Computed values

crystal, space group, case, experiment, method, remark, result
Cu2MnSiSe4, I-42m, -, -, HSE, -, largest spin moment on one atom 4.562 μB
γ-Ni2SiO4, -, (111)-plane biaxial strain: +1.5%, "unstrained Ni2SiO4 (Pnma): ordered moment = 2.03 μB (for Ni, 2 K, neutron powder diffraction)", r2SCAN0, -, largest spin moment on one atom 1.760 μB
MnFeAl2, "Fm-3m, no. 225", -, -, GGA-PBEsol, -, largest spin moment on one atom 2.135 μB
BaSrFeTaO6, "F-43m, no. 216", -, -, LDA+U, not the ground state, largest spin moment on one atom 4.176 μB
La6IrO12, "R-3, no. 148", "+2.4% uniaxial deformation along [0001], cell otherwise fixed", -, GGA-PBEsol, -, "largest spin moment on one atom 1.304 μB; energy relative to the unstrained cell 5.429 meV/atom; uniaxial stress, positive in tension 4.420 GPa"
NiZrO3, "R-3, no. 148", -, -, PBEsol+SOC, -, "largest spin moment on one atom 1.548 μB; largest orbital moment on one atom, in size 0.158 μB"
Ca2VO3, Immm, -1.6% uniaxial strain along [010], -, PBEsol+U+SOC, -, "largest spin moment on one atom 2.570 μB; largest orbital moment on one atom, in size 0.038 μB"
MnZrF6, "R-3, no. 148", at the lattice parameters of MnVF6, -, HSE, -, largest spin moment on one atom 4.639 μB
LiMnO2, "P2/c, no. 13", -, "LiMnO2 (Pmmn): ordered moment = 3.69 μB (for Mn, 11 K, neutron powder diffraction)", DFT-LDA, -, largest spin moment on one atom 3.209 μB
WVO4, Imm2, -, -, HSE, -, largest spin moment on one atom 2.157 μB
Sr2MnO2F2, "I4/mmm, no. 139", -, -, HSE, "not the ground state; doubtful: the run may have ended in a false, metastable or unconverged electronic or spin state", largest spin moment on one atom 2.729 μB
V4I3Br5, Cm, -, -, HSE06+D3(BJ), not the ground state, largest spin moment on one atom 2.698 μB